When a two-dimensional structure of BiScSTe2 (+1% biaxial strain in its plane) is calculated with PBE, the E(ε) − E(0) is 1.215 meV/atom and the average in-plane stress (tensile positive) is 0.783 N/m.

When a two-dimensional structure of VSSe is calculated with PBEsol, the net magnetic moment μ is 0.28 Bohr magnetons per atom.

When Pd2Au3Ag (C2/m) (+1% biaxial strain in the (001) plane, other dimensions held) is calculated with r2SCAN, the average distance from each atom to its closest neighbor is 2.854 angstrom, the min. Au–1NN distance is 2.851 angstrom and the maximum first-shell Au–neighbour separation r_max is 2.949 angstrom.

When CrMoN2 (P-3m1) (+1% biaxial strain in the (10-10) plane, other dimensions held) is calculated with MACE-MPA-0 (machine-learned potential), the E(ε) − E(0) is 5.471 meV/atom and the ⟨σ∥⟩ (tension positive) is 9.207 GPa.

We ran EAM (force field) on TiMo (Pm-3m) (remark: without LO-TO splitting) and found that its ω_max(Γ) is 247 cm⁻¹.

We ran LDA on WMoCSi (Pmm2) and found that its atomic volume is 12.4 A^3/atom.

We ran PBE on SnAl2 (Immm) (+1.6% biaxial strain in the (010) plane) and found that its lattice parameter along the a axis is 3.125 angstrom, its b-axis length is 3.895 angstrom, its lattice constant c is 10.40 angstrom, its crystallographic density Dx is 4.530 g/cm3, its average distance from each atom to its closest neighbor is 2.930 angstrom and its min. Al–1NN distance is 2.833 angstrom.

When rock-salt InN (Fm-3m) (on the lattice of ScN) is calculated with LDA, the incompressibility is 340 GPa. Measurements on unstrained InN (Fm-3m) find a bulk modulus of 170 GPa.

We ran HSE06@PBE on ordered AlAs0.5P0.5 (P3m1) and found that its computed band gap Eg is 2.40 eV.

We ran LDA on rutile GeO2 (P42/mnm) and found that its computed minimum direct energy gap is 1.514 eV. In the lab, GeO2 (P42/mnm) shows a band gap of 4.68 eV (rutile, 10 K, optical absorption).

We ran PBE on BiScAl2O6 (R3) (remark: doubtful: it includes the strain energy of another functional's geometry) and found that its formation energy per atom is -2.53 eV per atom.

We ran PET-OMat-S (machine-learned potential) on ordered Sn0.1Ge0.9 (Imm2) and found that its formation energy per atom is 0.02 eV per atom.

We ran MACE-MPA-0 (machine-learned potential) on magnesium orthosilicate (P63mc) and found that its formation energy per atom is -2.51 eV per atom. As measured, Mg2SiO4 (Pnma) has a formation enthalpy of -2174 kJ/mol (298 K).

When NbVCo3Cu3 (P-4m2) is calculated with PBE, the net magnetic moment μ is 0.20 Bohr magnetons per atom.

When a two-dimensional structure of HAlO2 is calculated with PBE, the ionization energy is 5.72 eV.

We ran PBEsol on SiCO4 (C2) and found that its formation energy per atom is -1.96 eV per atom.